Computed values

## ordered In0.8Al0.2As (I-4, #82), mercury dopant on an indium site (HgIn), 1/16 substitution
PET-OMat-S (machine-learned potential) results
substitution energy: 1.01 eV

## Ta2Ni3 (P4/nmm, #129), niobium dopant on a tantalum site (NbTa) (10-fold site), 1/16 substitution
BEEF-vdW results
density of states within about 0.4 eV of the Fermi level: 0.541 states/eV per atom

## Ti3Rh2Pd (P4/mmm, #123), (110) surface plane, 4.1 Å thick film
HSE06 hybrid DFT results
density of states within about 0.2 eV of the Fermi level: 0.830 states/eV per atom

## delta′-Ti2N (I41/amd), Si substituting for Ti, 2.78% Si
r2SCAN meta-GGA results
density of states within about 0.4 eV of the Fermi level: 0.467 states/eV per atom

## Cs3Tl2GaO6 (C2/m, #12)
mBJ results
mean electron effective mass: 0.39 m_e

## Ta4Co5Sb5 (I-4, #82)
B1WC results
theoretical widest gap near the Fermi level: 1.805 eV
theoretical gap between filled and empty levels: 1.805 eV

## HfTiNb2Ge2 (I4mm, #107)
TM results
remark: doubtful: it includes the strain energy of another functional's geometry
formation energy: -0.67 eV/atom

## WPt8 (I4/mmm, #139), (001) surface plane, 5.8 Å thick film
WC results
work function: 5.30 eV

## NbMn2 (P63/mmc), (10-10) surface, 12.4 Å film
HSE06 hybrid DFT results
remark: doubtful: it includes the strain energy of another functional's geometry
surface energy: 3.10 J/m2

## BaScAuSe3 (P2_1/m, #11), neutral gold-on-selenium antisite defect (AuSe) (next to 3 Au, 2 Ba and 1 Sc), supercell size: 24 atoms, reference: pure elements
PET-MAD-S 1.6 (machine-learned potential) results
formation energy: 2.11 eV

## AgCuAl2S4 (I-42m), (100) surface, 10.6 Å film
GGA-PBEsol results
electron affinity: 5.19 eV

## PtZn3 (Pmmn, #59)
OFR2 results
density of states within about 0.2 eV of the Fermi level: 0.282 states/eV per atom

## RbH2OF (Pnma, #62), selenium dopant on a fluorine site (SeF), 1/8 substitution
DD-RSH-CAM results
theoretical gap between filled and empty levels: 4.982 eV
net spin moment of the cell: 1 μB
largest spin moment on one atom: 0.552 μB

## ZrRh5Si (P4/mmm, #123), palladium dopant on a rhodium site (PdRh) (11-fold site), 1/20 substitution
r2SCAN meta-GGA results
density of states within about 0.4 eV of the Fermi level: 0.779 states/eV per atom

## ZrNbSb (Pnma, #62), neutral niobium vacancy (VNb), supercell size: 24 atoms, reference: pure elements
r2SCAN meta-GGA results
formation energy: 1.24 eV

## Ti2CoAl (R3m, #160), (11-20) surface plane, 8.5 Å thick film
DFT-LDA results
density of states within about 0.2 eV of the Fermi level: 1.167 states/eV per atom
spin polarisation near the Fermi level: -0.03 %
largest spin moment on one atom: 0.076 μB

## Ti2HgBr4 (C2/m, #12), (010) surface plane, 3.4 Å thick film
r2SCAN meta-GGA results
ionization energy: 3.93 eV

## LaPdMnGe2 (I-4m2, #119)
r2SCAN meta-GGA results
lattice constant a: 4.282 Å
lattice constant c: 10.66 Å

## rock-salt SrS (Fm-3m, #225), (001) surface plane, 12.0 Å thick film
DFT-LDA results
theoretical band gap: 2.33 eV
experiment: bulk SrS (Fm-3m): band gap = 4.32 eV (an indirect gap, at an unstated temperature)

## Fr2Te3 (Cmc2_1, #36), (110) surface plane, 6.9 Å thick film
GGA-PBEsol results
surface energy: 0.16 J/m2

## ScZnGa5 (P4/mmm, #123), neutral gallium interstitial (Ga_i), cell size N_atoms = 28
HSE06 hybrid DFT results
density of states within about 0.4 eV of the Fermi level: 0.296 states/eV per atom

## YIr3 (C2/m), (100) surface, 12.9 Å film
r2SCAN+rVV10 results
surface energy: 2.43 J/m2

## KNa2LaI6 (R3)
GGA-PBEsol results
remark: doubtful
hole mass (harmonic mean over directions): 1.126 m_e

## alpha-SnS (Pnma, #62), selenium dopant on a tin site (SeSn), 1/16 substitution
r2SCAN0 results
remark: doubtful: the step to a band edge, which was taken from another method's bands, may not hold here
theoretical widest gap near the Fermi level: 2.082 eV
theoretical gap between filled and empty levels: 2.082 eV
experiment: undoped SnS (alpha-SnS, orthorhombic Pnma): band gap = 1.05 eV